Formula, Symmetry, Case, experiment, Functional, Average volume per atom [Å³ per atom]
LuCuO₃, Pbcm, -, -, r2SCAN+U+rVV10, 11.4
Sr₂MgSbO₆, Fm-3m, -, -, r²SCAN, 12.8
ScNb₂O, P4/nmm, -, -, r²SCAN, 14.8
Pd₄Cu₂AgH₃, I4mm, -, -, r2SCAN+rVV10, 10.8
Nb₅SiBi₂, I4/mcm, -, -, r²SCAN, 18.9
BaSrO2, Fd-3m, -, -, r2SCAN+rVV10, 18.9
YN, P6₃/mmc, -, YN (Fm-3m): volume 14.50 Å³/atom (diffraction), HSE06, 17.0
TlInS2-II, R-3m, -, volume 23.39 Å³/atom (diffraction), r2SCAN+rVV10, 23.8
BaNi₂P₈, I4/mmm, -, -, r²SCAN, 19.2
CaTiO3, R-3, -, CaTiO3 (Pnma): volume 11.17 Å³/atom (diffraction), r²SCAN, 12.1
β-Ca₃Al₂N₄, -, -, "volume 13.42 Å³/atom (293 K, diffraction)", HSE06, 13.2
In2GaAsSe3, P3m1, -, -, HSE06+D3, 25.1
BiRuIrTeSeS, P2₁, -, -, optB86b-vdW, 19.9
Al₄As₂S₃, C2, -, -, r²SCAN, 22.5
CsCl-type PdBe, -, -, volume 11.13 Å³/atom (diffraction), r²SCAN, 11.1
VF₄, Pmna, -, VF4 (P21/c): volume 12.83 Å³/atom (diffraction), r2SCAN+U+rVV10, 12.1
KBa₃O₂, Cmcm, -, -, r²SCAN, 46.0
In₇Si₂O₈, Fm-3m, -, -, PBEsol, 16.2
Mn2Al3Ge, C2, no spin, -, r²SCAN, 12.9
Sc₄Ru₂ZnAl, P4/mmm, -, -, r²SCAN, 17.4
Pb₂Rh₂O₇ pyrochlore, -, -, -, r²SCAN, 12.0
Pt2HfO6, Pnnm, -, -, r²SCAN, 11.4
Ag₂Pb₂Te₂S, R-3m, -, -, r2SCAN+rVV10, 27.3
HgAsO₂, P2₁/c, -, -, r2SCAN+rVV10, 18.5